{"compound": "Zr₃HfN₄", "space_group": "P6̄m2", "system": "biaxial ε∥ = -1.5%, (0001) plane", "method": "DFT (PBEsol)", "out-of-plane strain normal to (0001) [%]": 0.790}
{"compound": "Cd₂Sn₂SSe₃", "space_group": "Pm", "method": "rev-vdW-DF2", "density of states within about 0.2 eV of the Fermi energy [states/eV per atom]": 0.116}
{"compound": "Zn₃S₂Se", "space_group": "P2/m", "method": "DFT-LDA", "volume [Å3/atom]": 16.8}
{"compound": "In₄SbAs₂P", "space_group": "P4̄2m", "method": "DFT (PBE)", "wavenumber of the lowest-lying optical phonon at the Brillouin zone centre (negative if imaginary) [cm-1]": 48.11}
{"compound": "Zn₅MgO₆", "space_group": "P3m1", "system": "uniaxial strain ∥ [11̄00]: -1.5%", "method": "DFT (PBEsol)", "reciprocal of the direction-averaged inverse hole effective mass [m_0]": 0.580, "strain energy Es [meV atom⁻¹]": 1.043, "σ_uniaxial (tensile > 0) [GPa]": -1.766}
{"compound": "PtRuS₄", "space_group": "Cmmm", "system": "cell parameters taken from RuSnS₄", "method": "DFT (PBE)", "density of states within about 0.2 eV of the Fermi energy [states/eV per atom]": 1.118}
{"compound": "CuNaRbBr₄", "space_group": "I4̄m2", "method": "DFT (PBEsol)", "density of states within about 0.2 eV of the Fermi energy [states/eV per atom]": 0.410, "spin polarization near the Fermi level [%]": 12.16, "largest local spin magnetic moment μ_spin [Bohr magnetons]": 0.157}
{"compound": "MoB₂ (molybdenum diboride)", "space_group": "P6₃/mmc", "method": "DFT (PBEsol)", "density of states within about 0.2 eV of the Fermi energy [states/eV per atom]": 0.205}
{"compound": "AlGaSe₃", "space_group": "C2/m", "method": "rev-vdW-DF2", "remark": "doubtful: the gap is so narrow that the bands may be inverted", "reciprocal of the direction-averaged inverse hole effective mass [m_0]": 0.393}
{"compound": "SiGe₅N₈", "space_group": "Pm", "system": "uniaxial strain ∥ [001]: -0.75%", "method": "mBJ", "remark": "doubtful", "reciprocal of the direction-averaged inverse hole effective mass [m_0]": 7.518}
{"compound": "AlNi₄Y₁₆Mg₃", "space_group": "R3m", "method": "DFT (PBE)", "largest local spin magnetic moment μ_spin [Bohr magnetons]": 0.000}
{"compound": "brannerite-type zinc metavanadate", "space_group": "C2/m", "system": "uniaxial strain ∥ [010]: -1.2%", "method": "DFT (r2SCAN)", "volume [Å3/atom]": 11.0, "experiment": "unstrained ZnV2O6 (C2): volume 11.07 Å³/atom (diffraction)"}
{"compound": "Sn₂CdMgO₄", "space_group": "Pm", "system": "external pressure of 4 GPa", "method": "DFT-LDA", "calculated direct gap Eg,dir [eV]": 1.095}
{"compound": "AlSc₆GaN₈", "space_group": "Pmm2", "method": "MACE-MPA-0 (machine-learned potential)", "ΔHf [eV per atom]": -1.57}
{"compound": "GePbCSn", "space_group": "P3m1", "method": "MACE-MPA-0 (machine-learned potential)", "ΔHf [eV per atom]": 0.70}
{"compound": "AgTi", "space_group": "Pm3̄m", "system": "cell parameters taken from MgAg", "method": "DFT (PBEsol)", "bulk modulus B [GPa]": 100}